[HISS] BaNb2O6 (space group Pbam, #55) (remark: doubtful): mh* (harmonic average over directions) = 1.686 m₀
[PET-OMat-S (machine-learned potential)] orthorhombic PdSi, (100) in-plane biaxial strain of -2.4% (remark: without LO-TO splitting): top zone-centre optical mode = 377 cm^-1
[r²SCAN] BaCdAu2Ga (space group I-4m2): volume per atom = 25 Å³ per atom
[LDA] Ga4AlSb5 (space group Imm2): theoretical band gap Eg = 0.3 eV; vs measured: Al0.2Ga0.8Sb (alloy, F-43m): band gap = 0.94 eV (300 K, cast ingot, p-type 8.6e17 to 2.8e18 cm-3, optical)
[HSE12] Ag2ZnSiO4 (space group Pc, #7), +1% strain along [001], no Poisson relaxation: theoretical lowest direct bandgap = 2.813 eV, elastic strain energy = 0.611 meV/atom, stress along the uniaxial loading direction (positive for tension) = 1.486 GPa
[HSE] ordered RbSi0.5Ge0.5H3 (space group Pm, #6): mass per unit volume = 2.407 g/cm³, mean distance to the closest neighbouring atom = 1.860 Å, a-axis lattice constant = 4.995 Å, lattice parameter c = 7.241 Å, lattice angle β of the conventional cell = 109.5 deg, average distance from Si to its 3 nearest neighbors = 1.540 Å
[vdW-DF2] BaZnAuGa2 (space group Imm2, #44): formation enthalpy = -0.5 eV per atom
[r²SCAN] D022 VPd3: net magnetization = 0.3 μ_B/atom
[HISS+SOC] ZnInGaSnN4 (space group Pm, #6): theoretical band gap Eg = 1.5 eV
[mTASK] ScAs3Se4Te2 (space group Cm): effective mass of electrons = 0.31 m₀
[r²SCAN] ordered Zr0.5Ti0.5Ge (space group P2/m, #10): average nearest-neighbor distance at the 12-coordinate Zr site = 3.007 Å
[OFR2] CoCu3 (space group R-3m) (remark: doubtful: it includes the strain energy of another functional's geometry): formation enthalpy = 0.1 eV per atom
[GGA-PBEsol] wurtzite BP (space group P63mc, #186): isotropic average of the lattice thermal conductivity tensor at room temperature = 433.5 W/(m·K), κL (⊥ c, 300 K) = 461.2 W/(m·K), c-axis lattice thermal conductivity at room temperature = 378.0 W/(m·K), mean phonon thermal conductivity κph at room temperature, excluding phonon-isotope scattering = 472.9 W/(m·K); vs measured: BP (F-43m): thermal conductivity = 350 W/(m K) (300 K), thermal conductivity = 540 W/(m K)
[r²SCAN] AuIn2 (space group I4/mcm) (remark: without LO-TO splitting): top zone-centre optical mode = 145 cm^-1
[GGA-PBEsol] AgCd2GaSe4 (space group I-42m, #121): effective mass of electrons = 0.04 m₀
[PET-OMat-S (machine-learned potential)] titanite-type CaGe2O5 (space group C2/c, #15), -3% strain along [010], no Poisson relaxation: elastic strain energy = 9.457 meV/atom, stress along the uniaxial loading direction (positive for tension) = -8.709 GPa
[GFN1-xTB (tight binding)] GeSiC (space group Imm2, #44), -1.5% uniaxial strain parallel to [100]: volume per atom = 15 Å³ per atom
[rev-vdW-DF2] Nb4ZnGaC2 (space group P-6m2, #187): density of states within about 0.2 eV of the Fermi energy = 0.390 states/eV per atom
[SevenNet-0 (machine-learned potential)] ZnAl3 (space group I4/mmm, #139): Voigt–Reuss–Hill shear modulus = 11.51 GPa, Young's modulus E in the Hill approximation = 32.63 GPa, elastic tensor component C11 = 84.10 GPa, elastic tensor component C12 = 60.06 GPa, elastic tensor component C13 = 55.33 GPa, elastic tensor component C33 = 85.26 GPa
[HSE] ZrRhAl2 (space group P4/mmm, #123) (remark: doubtful: it includes the strain energy of another functional's geometry): formation enthalpy = -0.7 eV per atom
[TM] ZrAl2 (space group P6/mmm): density of states within about 0.4 eV of the Fermi energy = 0.449 states/eV per atom
[HSE] Sc3Ru2Pt (space group P4/mmm, #123): volume per atom = 17 Å³ per atom
[r²SCAN+SOC] W2IrNi (space group Pmm2, #25), +1.5% uniaxial strain parallel to [100]: volume per atom = 14 Å³ per atom
[HSE06+D3(BJ)] SnPtS2Se2 (space group P-3m1): formation enthalpy = -0.5 eV per atom
[PET-OMAD-S (machine-learned potential)] HfCuGa2 (space group P4/mmm, #123): formation enthalpy = -0.4 eV per atom
[GGA-PBEsol] Au6InSn (space group Fm-3m, #225): theoretical band gap Eg = 0.0 eV
[HSE] KLaTi2O6 (space group C2/m, #12): a-axis lattice constant = 11.37 Å, lattice constant b = 5.410 Å, lattice parameter c = 5.885 Å, mass per unit volume = 3.652 g/cm³, mean distance to the closest neighbouring atom = 1.975 Å, lattice angle β of the conventional cell = 111.8 deg
[LDA] CuZn2Ga (space group Pmm2): density of states within about 0.2 eV of the Fermi energy = 0.224 states/eV per atom, mean magnitude of the group velocity on the Fermi surface = 10.01 10⁵ m/s
[HSE03] Hf2CrN (space group R-3m, #166): theoretical band gap Eg = 0.0 eV
[GGA-PBEsol] MnRhTe (space group F-43m, #216): elastic tensor component C12 = 114.3 GPa, elastic tensor component C44 = 33.16 GPa, highest spin magnetic moment among all atomic sites = 3.793 μ_B, VRH Poisson's ratio = 0.400, longitudinal wave speed cL in a polycrystal = 4.399 km s⁻¹, transverse wave speed cT in a polycrystalline solid = 1.797 km s⁻¹
[optB88-vdW] MgLaCu2 (space group Fm-3m, #225), (111) in-plane biaxial strain of +2.4% (remark: doubtful: the result may have an error that comes from the set-up or the analysis; without LO-TO splitting): top zone-centre optical mode = 254 cm^-1
[HSE06+D3] CdI2-type SiS2 (space group P-3m1), +1% uniaxial strain along [11-20], other dimensions held (remark: without LO-TO splitting): top zone-centre optical mode = 590 cm^-1; vs measured: unstrained SiS2 (bulk chain structure of edge-sharing tetrahedra, Ibam): highest zone-centre phonon = 630 cm⁻¹ (Raman)